{"formula": "N2ScY", "sg": "R-3m", "xc": "DFT (PBE)", "V/N [Å³/atom]": 13.1}
{"formula": "Sr2VReO6", "sg": "I4/mmm", "xc": "DFT (r2SCAN)", "net magnetization [μB per atom]": 0.00}
{"formula": "orthorhombic FeO4V2", "xc": "r2SCAN+U", "V/N [Å³/atom]": 10.8, "lab value": "FeO4V2 (Fd-3m): volume 10.79 Å³/atom (diffraction)"}
{"formula": "Ba3Br4Pd", "sg": "I4/mcm", "xc": "hybrid DFT (HSE06)", "calculated bandgap [eV]": 1.29}
{"formula": "GaNiTi", "sg": "P-62m", "xc": "DFT (r2SCAN)", "net magnetization [μB per atom]": 0.10}
{"formula": "CSi", "sg": "Pmn21", "xc": "DFT (r2SCAN)", "calculated bandgap [eV]": 1.58, "lab value": "CSi (4H, P63mc): band gap 3.23 eV (300 K)"}
{"formula": "KO5PTc", "sg": "C2/c", "xc": "hybrid DFT (HSE06)", "calculated smallest direct band-gap energy Eg,dir [eV]": 2.50, "ρ [g/cm3]": 4.12}
{"formula": "B4Cl4S6", "sg": "P1", "xc": "r2SCAN+D4", "net magnetization [μB per atom]": 0.00}
{"formula": "Sc3Co", "sg": "C2/m", "xc": "DFT (PBEsol)", "V/N [Å³/atom]": 19.5}
{"formula": "Co4Li3S8", "sg": "P-3m1", "xc": "DFT (r2SCAN)", "net magnetization [μB per atom]": 0.00}
{"formula": "NiFeBr4", "sg": "P21", "xc": "r2SCAN+U+rVV10", "net magnetization [μB per atom]": 0.00}
{"formula": "TiCl3", "sg": "Fddd", "xc": "a study of an altermagnet's splitting in HSE06 (with r2SCAN+U+rVV10's k-mesh correction)", "average altermagnetic splitting ⟨ΔE⟩ from HSE06 [eV]": 0.027}